First-principles data

According to DFT (r2SCAN), the (010) face of Cu$_{5}$Rh (C2/m, no. 12) (7.3 Å slab) has a density of states N(E) averaged over approximately E$_{F}$ ± 0.2 eV of 0.489 states/eV per atom.

At the DFT (PBEsol) level, a neutral Ni vacancy (VNi) (next to 4 In and 8 Ni) in InNi$_{6}$Sn (P4/mmm, no. 123) (32 atoms/cell) shows a mean outward displacement of first-shell atoms from the defect site of -0.004 Å and a maximum host-atom displacement of 0.118 Å.

At the DFT (PBEsol) level, a thin (100)-oriented layer of ordered Sc$_{0.2}$In$_{0.8}$N (~7 Å thick ({310} of the parent cubic lattice), outermost In replaced by Y) shows a mean nearest-neighbour distance of 2.174 Å, a height difference Δz between the highest and lowest atoms of 7.758 Å and a substituent–host NN distance in the slab of 2.250 Å.

According to r2SCAN+D3(BJ)-ATM, Zn7Al (P-6m2) has a density of states N(E) averaged over approximately E$_{F}$ ± 0.4 eV of 0.190 states/eV per atom.

At the hybrid DFT (HSE06) level, the (110) surface of W5Mo (P4/mmm) (6.7 Å film) (remark: doubtful: it includes the strain energy of another functional's geometry) shows a γ$_{surf}$ of 3.81 J/m2.

At the DFT (PBEsol) level, Ac$_{2}$Cu$_{2}$O$_{5}$ (C2/m, no. 12) shows a volume of 14.9 Å³ per atom.

According to hybrid DFT (HSE06), MnAl2Ge (Cmcm) (remark: doubtful: it includes the strain energy of another functional's geometry) has a ΔH$_{f}$ of 0.21 eV atom⁻¹.

According to GAM, the (001) face of Ga$_{6}$Ni$_{5}$ (Immm, no. 71) (11.9 Å slab) has an E$_{vac}$ − E$_{F}$ of 4.45 eV.

According to DFT (r2SCAN), CMgN$_{2}$ (R$\bar{3}$m, no. 166) has an a of 13.06 Å and a lattice constant c of 14.12 Å. In the lab, it shows a = 3.273, c = 14.128 Å (powder X-ray diffraction).

At the hybrid DFT (HSE06) level, the (10$\bar{1}$0) face of PdScY (P$\bar{6}$2m, no. 189) (18.3 Å slab) (remark: doubtful: it includes the strain energy of another functional's geometry) shows a γ$_{surf}$ of 1.23 J/m2.

According to BEEF-vdW, the (100) surface of Ir3Co (Imm2) (6.7 Å film) has an E$_{vac}$ − E$_{F}$ of 5.02 eV.

At the hybrid DFT (HSE06) level, the (110) face of Mo$_{5}$Pt$_{4}$ (I4/mmm, no. 139) (5.9 Å slab) shows a density of states N(E) averaged over approximately E$_{F}$ ± 0.2 eV of 0.600 states/eV per atom.

At the hybrid DFT (HSE06) level, Fr2Ga3 (Fmmm) shows a calculated occupied-unoccupied gap of 0.173 eV.

At the r2SCAN+SOC level, Pd6AgSb (P4/mmm) shows a density of states N(E) averaged over approximately E$_{F}$ ± 0.4 eV of 0.723 states/eV per atom.

According to vdW-DF2, a Ru dopant on an Ir site (RuIr) in HfIr$_{2}$Mn (Fm$\bar{3}$m, no. 225) (substituted fraction x = 1/16) (remark: doubtful: it includes the strain energy of another functional's geometry) has an energy of substitution of 0.35 eV.

At the DD-r2SCANH level, a Cs dopant on a Na site (CsNa) in double perovskite LaMgNaO$_{6}$Te (substituted fraction x = 1/4) shows a calculated max. energy gap near E$_{F}$ of 5.498 eV and a calculated occupied-unoccupied gap of 5.498 eV.

According to DFT (r2SCAN), CaCu4Al7Pb (C2) (close pair) has a density of states N(E) averaged over approximately E$_{F}$ ± 0.4 eV of 0.250 states/eV per atom and an energy of the pair relative to the two isolated defects of 0.021 eV.

At the DFT (PBEsol) level, NiO$_{2}$Rb$_{3}$ (P4$_{2}$/mnm, no. 136) shows a density of states N(E) averaged over approximately E$_{F}$ ± 0.4 eV of 0.469 states/eV per atom and a maximum site-projected spin moment of 0.746 μB.

According to DFT (LDA), a Sc dopant on a Ti site (ScTi) (site 2 of 3) in AlCu$_{2}$Ti (P4mm, no. 99) (substituted fraction x = 1/12) has a density of states N(E) averaged over approximately E$_{F}$ ± 0.4 eV of 0.503 states/eV per atom.

At the PET-MAD-S 1.6 (machine-learned potential) level, the (11$\bar{2}$0) face of β-Po (11.9 Å slab) shows a γ$_{surf}$ of 0.33 J/m2.

At the vdW-DF3-opt1 level, the (001) surface of Sc2TiO5 (Cmcm) (10.0 Å film) shows an electron affinity (EA) of 3.99 eV.

At the DFT (PBEsol) level, the (100) surface of Si2CGe (Fmm2) (5.2 Å film) shows a γ$_{surf}$ of 1.28 J/m2.

According to DFT (r2SCAN), the (110) surface of GaSn2Bi (I-42d) (9.1 Å film) (remark: doubtful: it includes the strain energy of another functional's geometry) has a γ$_{surf}$ of 0.55 J/m2.

At the DFT (LDA) level, Ba substituting for La in MgLa2GeO6 (R-3) (1 in 6) (remark: doubtful: the moment doesn't fit the electron count, so bands are partly filled on this k-mesh) shows a calculated max. energy gap near E$_{F}$ of 4.278 eV and a calculated occupied-unoccupied gap of 0.000 eV.